Benchmark for monoclinic CuO

Density
- experiment: 6.4 g/cm³ (293 to 298 K)
- calculated, HSE06: 6.09 g/cm³
- calculated, r2SCAN+U+rVV10: 6.42 g/cm³
- calculated, r2SCAN: 6.126 g/cm³
- calculated, r2SCAN+U: 6.22 g/cm³

Formation energy
- experiment: -157.3 kJ/mol, or -0.8152 eV/atom (formation enthalpy, tenorite, 298 K)
- experiment: -37.1 kcal/mol, or -0.804 eV/atom (formation enthalpy, 298 K)
- experiment: -156 kJ/mol, or -0.808 eV/atom (formation enthalpy, 298 K, NIST-JANAF thermochemical tables)
- calculated, LAK: -0.932 eV/atom
- calculated, BLYP: -0.688 eV/atom
- calculated, r2SCAN+U: -0.804 eV/atom
- calculated, vdW-DF-cx: -0.638 eV/atom
- calculated, HSEsol: -0.737 eV/atom
- calculated, LDA: -0.798 eV/atom
- calculated, PBEsol: -0.61 eV/atom
- calculated, HSE06: -0.707 eV/atom
- calculated, rev-vdW-DF2: -0.69 eV/atom
- calculated, PBE: -0.57 eV/atom
- calculated, RPBE: -0.459 eV/atom
- calculated, r2SCAN: -0.761 eV/atom
- calculated, r2SCAN0: -0.94 eV/atom
- calculated, r2SCAN+D3: -0.744 eV/atom

Young's modulus
- experiment: 125 GPa (polycrystal, measured elastic data extrapolated to full density)
- calculated, r2SCAN+U+rVV10: 97 GPa
- calculated, r2SCAN+U: 80 GPa

Volume
- experiment: 10.13 Å³/atom (diffraction)
- experiment: 9.85 Å³/atom (diffraction)
- experiment: 10.13 Å³/atom (diffraction)
- experiment: 10.11 Å³/atom (diffraction)
- calculated, HSEsol: 10.39 Å³/atom
- calculated, PBE: 11.2 Å³/atom
- calculated, HSE06: 10.84 Å³/atom
- calculated, revPBE: 11.49 Å³/atom
- calculated, HSE06+D3: 10.02 Å³/atom
- calculated, BLYP: 11.64 Å³/atom
- calculated, r2SCAN+U: 10.61 Å³/atom
- calculated, r2SCAN+D3: 10.63 Å³/atom
- calculated, r2SCAN0: 10.19 Å³/atom
- calculated, LDA: 10.27 Å³/atom
- calculated, r2SCAN: 10.76 Å³/atom
- calculated, AM05: 10.74 Å³/atom
- calculated, LAK: 11.26 Å³/atom
- calculated, PBEsol: 10.67 Å³/atom

Shear modulus
- experiment: 47 GPa (polycrystal, measured elastic data extrapolated to full density)
- calculated, r2SCAN+U: 29 GPa
- calculated, r2SCAN+U+rVV10: 35 GPa

Cohesive energy
- experiment: 3.8272 eV per atom (monoclinic, 0 K)
- experiment: 741 kJ/mol, or 3.84 eV per atom (heats of formation)
- calculated, r2SCAN+rVV10: 4.28 eV/atom
- calculated, r2SCAN: 4.13 eV/atom